DFT results

Compound  experimental value  Method  Atomic volume [Å^3/atom]
ZnO (zinc(II) oxide)  volume 11.90 Å³/atom (298 K, diffraction)  PBE0  12